First-principles data

bismuth tin sulfide (Bi4SnS7) in P-3m1, trigonal by HSE06+D3 -> calculated lowest direct bandgap 0.95 eV, calculated fundamental gap including spin–orbit effects 0.35 eV, mass density 6.65 g/cm^3, energy above the convex hull of competing phases 57 meV per atom
bismuth magnesium telluride (Bi4MgTe7) in P-3m1, trigonal by HSE06 -> calculated lowest direct bandgap 0.98 eV, calculated fundamental gap including spin–orbit effects 0.07 eV
GeSb2Te4 in R3m by HSE06 -> calculated lowest direct bandgap 0.21 eV, calculated fundamental gap including spin–orbit effects 0.00 eV
cobalt chromium oxide (CoCrO4) in Cmcm, orthorhombic by r²SCAN+U -> calculated lowest direct bandgap 1.77 eV
RbAlSi3O8 in P-1, triclinic by HSE06 -> calculated lowest direct bandgap 6.92 eV
platinum tin sulfide (PtSnS) in P2_13, cubic by HSE06 -> calculated lowest direct bandgap 1.48 eV, calculated fundamental gap including spin–orbit effects 1.13 eV
indium tungsten selenide (In7WSe20) in P1, triclinic by HSE06 -> calculated lowest direct bandgap 1.13 eV
defect chalcopyrite ZnGa2Te4 by HSE06 -> calculated lowest direct bandgap 1.93 eV, calculated fundamental gap including spin–orbit effects 1.58 eV, mass density 5.48 g/cm^3, energy above the convex hull of competing phases -16 meV per atom; vs measured: band gap 1.35 eV (defect chalcopyrite, 298 K, structure assignment uncertain), band gap 1.35 eV (defect chalcopyrite, 298 K), density 5.67 g/cm³ (defect chalcopyrite, structure assignment uncertain)
sodium bismuth oxide (NaBiO2) in C2/c, monoclinic by HSE06 -> calculated lowest direct bandgap 1.84 eV
rhombohedral In2O3 by HSE06 -> calculated lowest direct bandgap 2.74 eV; vs measured: In2O3 (bixbyite, Ia-3): band gap 2.9 eV
CuBC4N4 in P-43m, cubic by HSE06 -> calculated lowest direct bandgap 4.98 eV
rhombohedral Ba2BiSbO6 by HSE06 -> calculated lowest direct bandgap 3.98 eV, calculated fundamental gap including spin–orbit effects 2.58 eV
Mn3(PO4)2 in P2_1/c, monoclinic by HSE06 -> calculated lowest direct bandgap 4.88 eV
silver cadmium indium sulfide (AgCd2InS4) in Cm, monoclinic by HSE06 -> calculated lowest direct bandgap 1.26 eV, mass density 4.74 g/cm^3, energy above the convex hull of competing phases 24 meV per atom
InAl2N3 in Cmc21 by HSE06 -> calculated lowest direct bandgap 3.54 eV
cadmium zinc selenide (CdZn4Se5) in I-4m2, tetragonal by HSE06 -> calculated lowest direct bandgap 2.06 eV, calculated fundamental gap including spin–orbit effects 1.92 eV, mass density 5.26 g/cm^3, energy above the convex hull of competing phases 8 meV per atom; vs measured: Cd0.2Zn0.8Se (alloy, zincblende, F-43m): band gap 2.37 eV (film, 300 K, spectroscopic ellipsometry)
cristobalite-type BPO4 in I-4, tetragonal by HSE06 -> calculated lowest direct bandgap 9.63 eV, mass density 2.73 g/cm^3, energy above the convex hull of competing phases -195 meV per atom; vs measured: density 2.76 g/cm³ (high-cristobalite type, flotation)
thallium manganese chloride (Tl2MnCl4) in P2_1/m, monoclinic by HSE06 -> calculated lowest direct bandgap 4.43 eV
SmMoO4Cl in C2/m by HSE06 (remark: 4f levels left out) -> calculated lowest direct bandgap 4.42 eV
double perovskite La2MgGeO6 by HSE06 -> calculated lowest direct bandgap 6.10 eV
Hg3O2Cl2 in P21/c by r2SCAN -> calculated lowest direct bandgap 0.59 eV
AgAlTe2 in I-42d by HSE06 -> calculated lowest direct bandgap 2.06 eV, calculated fundamental gap including spin–orbit effects 1.86 eV; vs measured: band gap 2.35 eV (chalcopyrite), band gap 2.27 eV (chalcopyrite, direct)
titanium tin oxide (Ti3SnO8) in P2, monoclinic by HSE06 -> calculated lowest direct bandgap 4.22 eV, mass density 5.12 g/cm^3, energy above the convex hull of competing phases 40 meV per atom
CaGe2O5 in Pbam, orthorhombic by HSE06 -> calculated lowest direct bandgap 4.89 eV, mass density 5.07 g/cm^3, energy above the convex hull of competing phases 5 meV per atom; vs measured: CaGe2O5 (phase not stated): density 4.86 g/cm³